DFT results

With PBEsol, we obtain for MoAg (P-6m2) a density of 10.68 g/cc, an average nearest-neighbor distance of 2.739 Å, a lattice parameter a of 2.739 Å, a c of 4.879 Å and an avg. NN distance at the Ag site (12 neighbors) of 2.823 Å.
Calculations on LaTaO4 (Cmc21) with PBE yield a density of 7.557 g/cc, an average nearest-neighbor distance of 2.040 Å, a lattice parameter a of 3.972 Å, a cell parameter along the b axis of 14.99 Å, a c of 5.665 Å and an avg. NN distance at the La site (7 neighbors) of 2.538 Å. Experiment gives it a = 3.946, b = 14.706, c = 5.664 Å (diffraction, on the paper's own axes).